First-principles data

KBiZr2O6 in Pmm2 was studied in DFT-HSE06, where its theoretical Eg (direct) equals 4.622 eV.
Cd3SiO5 in P4/nmm (biaxially strained by +1% in the (001) plane) was studied in HSE06@PBE, where its theoretical Eg (direct) equals 2.450 eV.
Within PBE0, SiGe in P3m1 (+3.6% strain along [11-20], no Poisson relaxation) is found to have a theoretical Eg (direct) of 1.412 eV.
GeSb2S4 in R3m (+1% [0001] uniaxial strain) was studied in PBEsol0, where its theoretical Eg (direct) equals 0.891 eV.
Mo2S3Te in P3m1 was studied in HSE06@PBE, where its theoretical Eg (direct) equals 1.496 eV.
Ge3Sn3N8 in P-6 (biaxially strained by +2.4% in the (0001) plane) was studied in LAK, where its theoretical Eg (direct) equals 0.875 eV.
Within HSE03, CuGaW2O8 in P2 (biaxially strained by +3% in the (001) plane) is found to have a theoretical Eg (direct) of 1.324 eV.
macedonite (PbTiO3) (biaxially strained by +0.8% in the (001) plane) was studied in PW91, where its theoretical Eg (direct) equals 2.054 eV.
Within vdW-DF, HfO2 in Pca21 (-2.4% uniaxial strain along [010]) is found to have a theoretical Eg (direct) of 4.477 eV. Measurements on unstrained HfO2 (monoclinic, P21/c) find a smallest direct gap of 5.61 eV (powder, 300 K, diffuse reflectance).
Within PBEsol0, WMoO6 in P4mm (biaxially strained by -1% in the (001) plane) is found to have a theoretical Eg (direct) of 1.877 eV.
Within HSE06@PBE, HfZr2GeO8 in I-4 (+1% equibiaxial strain in (001), other strain components zero) is found to have a theoretical Eg (direct) of 6.233 eV.
Within GW (G0W0 from PBE), Ga3AlP3As in Cm is found to have a theoretical Eg (direct) of 2.407 eV.
Within GW (G0W0 from PBEsol), Li2BiNbO6 in R3 is found to have a theoretical Eg (direct) of 2.550 eV.
Within DFT-HSE06, Ti3SiO8 in C2/m is found to have a theoretical Eg (direct) of 2.996 eV.
TiSiO4 in P2 (-1.2% [010] uniaxial strain) was studied in DFT-r2SCAN, where its theoretical Eg (direct) equals 4.118 eV.
Within GW (G0W0 from PBE), vacancy-ordered double perovskite Cs2SnCl6 is found to have a theoretical Eg (direct) of 5.255 eV. When it is measured, the optical gap is 4.66 eV (diffuse reflectance).